Computed values

Task: estimate the r²SCAN result for Li2O4W (R-3, No. 148).
Answer: electronic permittivity 2.70, ionic permittivity 2.26, refractive index 1.64, birefringence 0.002, reflectance below the gap 0.059 and electronic polarisability 8.15 Å³ per formula unit
When Li2O4W (R-3) is measured, the refractive index is 1.658 (powder, at 589 nm, in the basal plane, grain immersion).

Q: What does r²SCAN give for 51R-CSi (R3m, No. 160)?
A: The electronic permittivity is 6.61, the ionic permittivity is 3.32, the refractive index is 2.57, the birefringence is 0.040, the reflectance below the gap is 0.194 and the electronic polarisability is 3.21 Å³ per formula unit.
When CSi (6-layer polytype, P63mc) is measured, the size of the birefringence is 0.043 (at 589 nm, Thibault's sodium-light value). When CSi (moissanite, P63mc) is measured, the refractive index is 2.69 (single crystal). When CSi (α) is measured, the electronic permittivity is 6.7 (from n squared).